Simulation summary

Task: estimate the HSE06 result for K<sub>17</sub>CuC<sub>18</sub>O<sub>18</sub>N<sub>18</sub> in C2.
Answer: calculated least direct gap 5.19 eV

Task: estimate the HSE06 result for Mg<sub>5</sub>Zn<sub>2</sub>AlSbTe<sub>7</sub> in Pmm2 (carriers: holes).
Answer: hole mass in HSE06, in the lightest direction 0.19 mₑ, assured density-of-states mass of the holes in HSE06 0.72 mₑ, complexity factor of the holes in HSE06 2.1, assured complexity factor of the holes in HSE06 2.1 and least vertical distance from the holes' band to the next, near its edge, in HSE06 0.09 eV

Q: What does r2SCAN give for CsRbZn<sub>8</sub>Sb<sub>2</sub>Te<sub>6</sub>O<sub>32</sub> in P-1?
A: The density is 5.71 g/cm³, the energy above competing phases is 54 meV/atom and the cohesive energy is 3.84 eV/atom.

Task: estimate the HSE06 result for GdSb17As6TeS35 in P1.
Answer: calculated band gap 1.91 eV

Task: estimate the r2SCAN result for the (210) face of Pb<sub>2</sub>RhTaO<sub>6</sub> in Fm-3m.
Answer: surface energy 1.18 J/m2

Task: estimate the r2SCAN result for La<sub>4</sub>NiAu<sub>3</sub>Pb<sub>4</sub> in P-43m.
Answer: net moment 0.00 μB/atom

Task: estimate the HSE06 result for Ti<sub>2</sub>O<sub>3</sub>(HF)(OH)F·2H<sub>2</sub>O in P-1.
Answer: calculated band gap 4.34 eV

Q: What does an estimate of Ce³⁺'s light (r²SCAN+U ΔSCF and a learned potential's force constants, scaled to measurement) give for Ca<sub>2</sub>Si<sub>5</sub>N<sub>8</sub> in Pmn2<sub>1</sub>?
A: The estimated energy of Ce³⁺'s 5d-4f emission is 2.46 eV.

Task: estimate the r2SCAN result for ScHf7N10 in Pm.
Answer: density 10.48 g/cm³, energy above competing phases 52 meV/atom, cohesive energy 7.23 eV/atom and states at Fermi level 0.19 per eV per atom

Task: estimate the r2SCAN result for HfWC<sub>2</sub> in P6<sub>3</sub>/mmc.
Answer: energy of formation -0.57 eV/atom

Task: estimate the r2SCAN result for ScHf<sub>5</sub>N<sub>3</sub> in C2/m.
Answer: net moment 0.00 μB/atom

Task: estimate the r²SCAN+rVV10 result for Zr<sub>7</sub>Se<sub>8</sub>S<sub>6</sub> in P-3.
Answer: net moment 0.00 μB/atom

Q: What does r2SCAN give for NaSn<sub>2</sub>F<sub>9</sub> in P-3c1?
A: The shear modulus is 17 GPa and the Young's modulus is 40 GPa.

Q: What does r²SCANh give for Ru2TaIn in Fm-3m?
A: The calculated band gap is 0.36 eV.

Q: What does r2SCAN give for Li<sub>3</sub>AlHfO<sub>5</sub> in Cm?
A: The shear modulus is 91 GPa and the Young's modulus is 222 GPa.

Q: What does r²SCAN+rVV10 give for Tl<sub>4</sub>SrTe<sub>3</sub> in I4/mcm?
A: The shear modulus is 16 GPa and the Young's modulus is 42 GPa.

Q: What does PBEsol give for the (001) face of KLa<sub>2</sub>Au<sub>4</sub> in I4/mmm?
A: The surface energy is 0.35 J/m2.

Task: estimate the the study of adsorption in HSE06 (starting from r²SCAN's structures) result for the (102) face of ZnBeTe<sub>2</sub> in I-42d (slab: large).
Answer: adsorption energy of CO by HSE06 -0.68 eV

Task: estimate the r2SCAN result for the (201) surface of Hf2ReIr in P4/mmm.
Answer: surface energy 2.85 J/m2

Task: estimate the HSE06 result for Li1 N1 O3 in R-3, #148.
Answer: calculated band gap 4.60 eV

Q: What does r2SCAN give for Sr<sub>13</sub>Nd<sub>3</sub>Al<sub>8</sub>Ta<sub>8</sub>O<sub>48</sub> in I-4?
A: The volume is 11.8 Å³/atom.

Q: What does r²SCAN for the defects, against the other code's G0W0 band edges give for Ruddlesden–Popper Sr<sub>3</sub>Ti<sub>2</sub>O<sub>7</sub> in I4/mmm?
A: The p-type doping limit above G0W0's valence-band top is 1.50 eV and the n-type doping limit below G0W0's conduction-band bottom is -1.14 eV.

Task: estimate the PBEsol result for the (10-1) face of LuZrCo<sub>2</sub>Si<sub>2</sub> in P2<sub>1</sub>/m (treated as non-magnetic).
Answer: surface energy 1.79 J/m2

Task: estimate the r2SCAN result for NaIr<sub>5</sub>P<sub>3</sub> in P4/nmm.
Answer: shear modulus 76 GPa and Young's modulus 195 GPa

Task: estimate the HSE06 result for CsMgSiTe<sub>3</sub> in C2/m.
Answer: calculated band gap 2.60 eV

Q: What does r2SCAN give for CdZn<sub>3</sub>O<sub>4</sub> in Cmcm?
A: The net moment is 0.00 μB/atom.

Q: What does r²SCAN+rVV10 give for Dy2NH2 in P-3m1 (remark: 4f moments left out)?
A: The net moment is 0.00 μB/atom.

Q: What does r2SCAN give for zinc-blende MgSe?
A: The calculated band gap is 3.33 eV.
In the lab, it shows a band gap of 4.0 eV (zincblende).

Task: estimate the PBEsol result for CsLaCu<sub>2</sub>OI<sub>4</sub> in P2/m.
Answer: net moment 0.00 μB/atom

Task: estimate the PBEsol result for KCuIn<sub>2</sub>S<sub>4</sub> in I-42m.
Answer: energy of formation -0.60 eV/atom

Q: What does r2SCAN give for Zr<sub>3</sub>Pt<sub>2</sub>C<sub>2</sub> in R-3m?
A: The shear modulus is 67 GPa and the Young's modulus is 180 GPa.

Q: What does r²SCAN+rVV10 give for Dy<sub>2</sub>CF<sub>2</sub> in R-3m?
A: The bulk modulus is 60 GPa.